Simulation summary

La2HfZrO7 (Cm), at 10 GPa; DD-PBE0; theoretical minimum direct energy gap 5.047 eV
scheelite VScO4; HSE; theoretical minimum direct energy gap 3.937 eV; vs experimental value: VScO4 (I41/amd): optical gap = 3.49 eV (77 K, lowest band of the luminescence excitation spectrum)
triclinic PbMgSeS (P1); HSE; theoretical minimum direct energy gap 2.489 eV
triclinic AsOF (P-1); HSE06+D3; theoretical minimum direct energy gap 5.106 eV
SnSi5C6 (Pmm2); r²SCAN; theoretical minimum direct energy gap 1.302 eV
LiBaGaSb2 (I-4m2); B3PW91; theoretical minimum direct energy gap 0.517 eV
tetragonal AlGa2P2As (I-4m2), -1.5% biaxial strain in the (001) plane; r²SCAN; theoretical minimum direct energy gap 1.901 eV
monoclinic AsNO (Cc), on the lattice of PNO; HSE; theoretical minimum direct energy gap 5.061 eV
triclinic PTeS2 (P1); evGW@r2SCAN; theoretical minimum direct energy gap 2.211 eV
tetragonal CdAgPO4 (I-4); GW (G₀W₀@r2SCAN); theoretical minimum direct energy gap 4.376 eV
Ba2LaSbO6 (R-3); HSE; theoretical minimum direct energy gap 5.928 eV
trigonal AlGaInAs3 (P3m1), -3% uniaxial strain along [0001]; LDA; theoretical minimum direct energy gap 0.290 eV
trigonal SnKAs (P3m1); HSE; theoretical minimum direct energy gap 0.938 eV; directionally averaged hole effective mass (harmonic mean) 0.356 mₑ; isotropic shear modulus μ (Hill approximation) 16.18 GPa; polycrystalline Young's modulus (Hill) 40.58 GPa; C11 63.70 GPa; C12 16.61 GPa
BaCa4Te5 (C2/m), -3% biaxial strain in the (001) plane; HSE; theoretical minimum direct energy gap 2.636 eV
cubic InAuTi (F-43m); mTASK; theoretical minimum direct energy gap 1.261 eV
tetragonal TlKH2I4 (I422); r2SCAN+SOC; theoretical minimum direct energy gap 2.837 eV
orthorhombic AuC2N3 (Cmcm); rev-vdW-DF2; theoretical minimum direct energy gap 2.564 eV
monoclinic Pb2RbCsSTe2 (Cm); HSE; theoretical minimum direct energy gap 1.822 eV
trigonal GeSi2 (P-3m1), +0.5% biaxial strain in the (0001) plane; evGW@r2SCAN; theoretical minimum direct energy gap 1.927 eV
tetragonal WZn3N4 (I-42m); B3PW91; theoretical minimum direct energy gap 3.834 eV
trigonal Sr2BaAs2 (P-3m1); HSE (remark: doubtful: two programs disagree under PBEsol); theoretical minimum direct energy gap 2.163 eV
tetragonal MoCdSr2O6 (I4/m), on the lattice of Sr2ZnMoO6; HSE12; theoretical minimum direct energy gap 4.340 eV
orthorhombic Ge2N2O (Cmc2_1), +1.6% biaxial strain in the (001) plane, other dimensions held; DD-RSH-CAM; theoretical minimum direct energy gap 5.587 eV
rhombohedral Mg2SeTe (R3m); HSE; theoretical minimum direct energy gap 2.593 eV